Calculated properties

Cs4P2O7 in Cm
functional: r2SCAN
V/N: 22.2 Å^3/atom

Mn<sub>2</sub>TlAsTe in Cmcm, #63
functional: r2SCAN+rVV10
V/N: 25.5 Å^3/atom

ScHfOs<sub>2</sub>Ir<sub>6</sub> in Amm2, #38, spin polarization neglected
functional: r2SCAN
V/N: 15.0 Å^3/atom

HfIr in P2<sub>1</sub>3, #198
functional: r2SCAN
V/N: 18.2 Å^3/atom

S<sub>2</sub>Br<sub>2</sub> in Aea2, #41
functional: r2SCAN+rVV10
V/N: 28.6 Å^3/atom
lab value: volume 30.02 Å³/atom (diffraction)

PtPoO<sub>4</sub> in P2/c, #13
functional: r2SCAN+rVV10
V/N: 12.6 Å^3/atom

Li5TlS4 in P-3m1
functional: r2SCAN+rVV10
V/N: 18.4 Å^3/atom

CaAuSb in P6<sub>3</sub>/mmc, #194
functional: r2SCAN
V/N: 25.6 Å^3/atom
lab value: volume 23.85 Å³/atom (diffraction)

Tl<sub>3</sub>NbS<sub>4</sub> in I-43m, #217
functional: r2SCANh
V/N: 28.9 Å^3/atom

NiCoAl<sub>2</sub>S<sub>4</sub> in I-4, #82
functional: r2SCAN
V/N: 17.8 Å^3/atom

ZrTa<sub>6</sub>B<sub>4</sub>C<sub>5</sub> in R-3m, #166
functional: PBEsol
V/N: 10.4 Å^3/atom

PbHfF<sub>6</sub> in Fm-3m, #225
functional: HSE06
V/N: 22.4 Å^3/atom

TlMnF3 in Pm-3m
functional: r2SCAN
V/N: 15.1 Å^3/atom

B<sub>8</sub>Se<sub>12</sub>S<sub>3</sub>I<sub>6</sub> in P6<sub>3</sub>/m, #176
functional: r2SCAN+rVV10
V/N: 28.8 Å^3/atom

NaMnCl<sub>3</sub> in R-3, #148
functional: r2SCAN
V/N: 23.2 Å^3/atom
lab value: volume 23.36 Å³/atom (diffraction)

FePd<sub>2</sub>O<sub>6</sub> in P2, #3
functional: r2SCAN+U
V/N: 10.8 Å^3/atom